First-principles data

When L12 TaIr3 (space group Pm-3m, cubic) is calculated with r2SCAN+rVV10, the mean atomic volume is 14.7 Å³ per atom. Experiment gives it a volume of 14.67 Å³/atom (diffraction).

We ran GGA-PBEsol on ordered Ga0.5Al0.5N (space group R-3m, rhombohedral) ((0001) biaxial strain, ε = -1%) and found that its mean atomic volume is 8.7 Å³ per atom.

When intermetallic Fe3Ni2 (space group P4/mmm, tetragonal) ((001) biaxial strain, ε = -1%) is calculated with EAM (force field) (remark: doubtful: it relaxed to a cell whose proportions differ from the given one's by over 8%), the mean atomic volume is 10.5 Å³ per atom.

We ran SevenNet-l3i5 (machine-learned potential) on ordered Mg0.5Hg0.25Zn0.25O (space group P4mm, tetragonal) and found that its mean atomic volume is 11.8 Å³ per atom.

When the zinc iron oxide ZnFeO2 (space group Pmmm, orthorhombic) is calculated with GGA-PBE, the mean atomic volume is 10.2 Å³ per atom.

We ran SevenNet-l3i5 (machine-learned potential) on the sodium manganese arsenide Na7MnAs4 (space group P-42m, tetragonal) (at 1 gigapascals) and found that its mean atomic volume is 27.3 Å³ per atom.

We ran PBE+D3(BJ) on elemental selenium (Se) (space group P3121, trigonal) ((0001) biaxial strain, ε = -1%) and found that its mean atomic volume is 24.0 Å³ per atom. Measurements on unstrained Se (P3121) find a volume of 26.10 Å³/atom (diffraction).

When Ga2Al2Sb3As (space group R3m) is calculated with PET-OMAD-S (machine-learned potential), the mean atomic volume is 27.4 Å³ per atom.

When intermetallic RuRh3 (space group P63/mmc, hexagonal) is calculated with SevenNet-0 (machine-learned potential), the mean atomic volume is 14.2 Å³ per atom.

We ran LAK on RuCoPtSi6 (space group Imm2) (+1.5% biaxial strain in the (100) plane) and found that its mean atomic volume is 14.6 Å³ per atom.

We ran SevenNet-l3i5 (machine-learned potential) on ordered Ta0.25Nb0.75Se2 (space group P2/m, monoclinic) and found that its mean atomic volume is 22.5 Å³ per atom.

We ran GGA-PBEsol on intermetallic Ru2Rh (space group Cmcm, orthorhombic) ((100) biaxial strain, ε = -2%) and found that its mean atomic volume is 13.0 Å³ per atom.

When the barium titanium tin oxide Ba2TiSnO6 (space group P4/mmm, tetragonal) ((001) biaxial strain, ε = +0.8%) is calculated with rigid-ion Morse (force field), the mean atomic volume is 13.5 Å³ per atom.

We ran PET-OMAD-S (machine-learned potential) on GeSiN2O (space group P21, monoclinic) ((100) biaxial strain, ε = -0.75%) and found that its mean atomic volume is 12.8 Å³ per atom.

When YSc4InN6 (space group C2/m) (+0.8% biaxial strain in the (001) plane) is calculated with r²SCAN, the mean atomic volume is 12.4 Å³ per atom.

When HfZrO4 (space group Pc) (at 5 GPa) is calculated with PET-OMat-S (machine-learned potential), the mean atomic volume is 11.5 Å³ per atom.

When rock-salt silver monochloride (space group Fm-3m, cubic) is calculated with RPBE, the mean atomic volume is 24.0 Å³ per atom. Experiment gives it a volume of 21.33 Å³/atom (diffraction).

When Ti (space group Fm-3m) is calculated with DFT-LDA, the mean atomic volume is 16.0 Å³ per atom. When Ti (P63/mmc) is measured, the volume is 17.66 Å³/atom (diffraction).

We ran r²SCAN on thorium digermanide (ThGe2) (space group I41/amd, tetragonal) ((001) biaxial strain, ε = -1.5%) and found that its mean atomic volume is 22.6 Å³ per atom.

When tantalum(III) nitride (TaN) (space group P63/mmc, hexagonal) is calculated with GGA-PBE, the mean atomic volume is 10.9 Å³ per atom. As measured, TaN (P63/mmc) has a volume of 9.89 Å³/atom (diffraction).

When fluorite-type tin(IV) oxide is calculated with DFT-LDA, the mean atomic volume is 10.6 Å³ per atom. Experimentally, SnO2 (P42/mnm) has a volume of 11.91 Å³/atom (diffraction).

We ran GGA-PBEsol on YFe4Al8 (space group I4/mmm) (+0.8% biaxial strain in the (001) plane) and found that its mean atomic volume is 14.4 Å³ per atom.

We ran DFT-LDA on NbW2CN2 (space group P-6m2) (+1.2% uniaxial strain along [0001]) and found that its mean atomic volume is 10.3 Å³ per atom.

We ran DFT-LDA on CsCl-type CoGa and found that its mean atomic volume is 11.1 Å³ per atom. When CoGa (Pm-3m) is measured, the volume is 11.92 Å³/atom (diffraction).

We ran GFN1-xTB (tight binding) on GeSi5 (space group I-4m2, tetragonal) ((110) biaxial strain, ε = -0.5%) and found that its mean atomic volume is 22.2 Å³ per atom.

When ordered Hf0.25Ti0.75O2 (space group C2/m, monoclinic) is calculated with PET-OMat-S+D3(BJ) (machine-learned potential), the mean atomic volume is 11.0 Å³ per atom.

We ran GGA-PBE on G-phase Hf6Ni16Ge7 and found that its mean atomic volume is 13.4 Å³ per atom.

We ran PW91 on wurtzite gallium monoarsenide and found that its mean atomic volume is 24.0 Å³ per atom. Experimentally, GaAs (F-43m) has a volume of 22.59 Å³/atom (diffraction).

When the thulium manganese germanide TmMn6Ge6 (space group P6/mmm, hexagonal) is calculated with GGA-PBE, the mean atomic volume is 14.5 Å³ per atom. Experiment gives TmMn6Ge6 (P6/mmm) a volume of 14.72 Å³/atom (diffraction).

We ran PBE+D3(BJ) on La2Cl3I3 (space group Amm2) (-0.75% uniaxial strain along [100]) and found that its mean atomic volume is 31.3 Å³ per atom.

When the titanium hafnium molybdenum carbide Ti2HfMoC4 (space group C2/m, monoclinic) is calculated with DFT-LDA, the mean atomic volume is 10.3 Å³ per atom.

When WMo3N2 (space group Imm2) (+3% biaxial strain in the (001) plane) is calculated with GGA-PBE, the mean atomic volume is 12.4 Å³ per atom.